First-principles data

Ag2ZnPbS4 (I-4), -1.5% biaxial strain in the (001) plane | DFT (LDA) (remark: doubtful: differences from other cells or methods may come from unequal k-meshes, smearings or other settings; without LO-TO splitting) | highest zone-center phonon frequency 317 cm-1
beta-diniobium nitride | PBEsol+DMFT | largest lasting moment of a d shell in the paramagnet 0.022 μB | largest instantaneous moment of a d shell 1.676 μB | mass enhancement of the quasiparticles 1.096
TaRh2B4 (Immm), -0.75% uniaxial strain along [001] | SevenNet-0 (machine-learned potential) (remark: doubtful: it relaxed to a cell whose proportions differ from the given one's by over 8%; without LO-TO splitting) | highest zone-center phonon frequency 644 cm-1
Hf2S3 (R-3m) | r²SCAN+rVV10+SOC | density of states within about 0.2 eV of the Fermi level 0.273 states/eV per atom
In3NAsSb (P3m1), +1% uniaxial strain along [1-100], other dimensions held | DFT-PBEsol (remark: doubtful) | Drude plasma energy (mean over directions) 2.057 eV
Zr4CO (P2/m) | DFT-PBEsol | density of states within about 0.2 eV of the Fermi level 0.940 states/eV per atom | shear modulus (Hill average) 46.70 GPa | Young's modulus (Hill average) 126.6 GPa | Poisson's ratio (Hill average) 0.355 | longitudinal speed of sound in a polycrystal 5.570 km/s | transverse speed of sound in a polycrystal 2.638 km/s
Ta6Ag3Au (Amm2) | PET-OMat-S (machine-learned potential) | bulk modulus 162 GPa
K2SbO3F (I4mm) | DFT (r2SCAN) (remark: without LO-TO splitting) | highest zone-center phonon frequency 706 cm-1
Mn2CoIn (F-43m) | hybrid DFT (HSE06) (remark: not the ground state) | density of states within about 0.2 eV of the Fermi level 0.521 states/eV per atom | spin polarisation near the Fermi level -58.95 % | largest spin moment on one atom 4.380 μB
CdZn3STe3 (Amm2) | hybrid DFT (HSE06) | formation energy -0.65 eV/atom
K3Na6As2P (Immm) | DFT-PBEsol | volume 24.1 Å³/atom
GeSb3 (R-3m) | hybrid DFT (HSE06) | calculated band gap 0.00 eV
CuAu-ordered Ga0.5Al0.5N (P-4m2), 2.5 GPa | hybrid DFT (HSE06) | calculated band gap 4.28 eV
ordered Ti2Mg0.25Cd0.75 (C2/m) | DFT-PBEsol | transverse speed of sound in a polycrystal 2.519 km/s | elastic Debye temperature 322.7 K
cesium hexafluoroscandate (I4/m) | DFT-PBEsol | calculated band gap 6.43 eV
Ba2AuO2F (R-3m) | hybrid DFT (HSE06) | bulk modulus 46 GPa
ordered Cs0.5Rb1.5Se (P-4m2) | DFT-PBEsol (remark: without LO-TO splitting) | highest zone-center phonon frequency 107 cm-1
Ca4AsBiO (I4mm), at the lattice parameters of Ca4AsSbO | HLE16 | calculated smallest direct gap 1.589 eV
BaMgCu (P4/nmm) | DFT-PBEsol | density of states within about 0.2 eV of the Fermi level 0.749 states/eV per atom | shear modulus (Hill average) 11.19 GPa | Young's modulus (Hill average) 28.08 GPa | elastic constant C11 43.93 GPa | elastic constant C12 15.95 GPa | elastic constant C13 14.28 GPa
BiSb3Te6 (R3m) | DFT (LDA) (remark: doubtful: it includes the strain energy of another functional's geometry) | formation energy -0.14 eV/atom
BaSrScTaO6 (Cm) | DFT (r2SCAN) | lowest optical phonon at the zone centre (negative if imaginary) 14.50 cm⁻¹ | mean electronic relative permittivity 4.424 | long-wavelength refractive index (mean over directions) 2.103
Ti2Ni2InSb (I-42d) | DFT (r2SCAN) | formation energy -0.55 eV/atom
RbCd2BO3Cl2 (R32) | MACE-MPA-0 (machine-learned potential) | formation energy -1.82 eV/atom
Cs2NaGaF6 (Fm-3m) | GAM | volume 17.5 Å³/atom
HgPbCl6 (R-3), at the lattice parameters of HgSnCl6 | RS-DDH | calculated band gap 1.98 eV
ordered In0.5Ga0.5N (R-3m), (10-10) in-plane biaxial strain of +1.6% | r²SCANh | calculated band gap 1.63 eV; vs experiment: In0.5Ga0.5N (alloy, wurtzite, P63mc): band gap = 1.75 eV (film, 295 K, optical absorption)
KBeP (P-6m2) | DFT-PBEsol | formation energy -0.43 eV/atom
CaAuSb (P63mc), +2.4% uniaxial strain parallel to [1-100] | DFT (r2SCAN) | density of states within about 0.2 eV of the Fermi level 0.035 states/eV per atom | energy relative to the unstrained cell 4.114 meV/atom | uniaxial stress, positive in tension 2.163 GPa
ordered In0.5Ga0.25Al0.25Sb (Pmm2) | evGW0@r²SCAN | calculated band gap 0.80 eV
Ba3Hf2O7 (I4/mmm) | hybrid DFT (HSE06) | calculated band gap 5.18 eV
CuAgS2C2O6F6 (R3) | DFT (LDA) | mean electron effective mass 1.07 m_e
La2AgMg (Amm2) | hybrid DFT (HSE06) | bulk modulus 34 GPa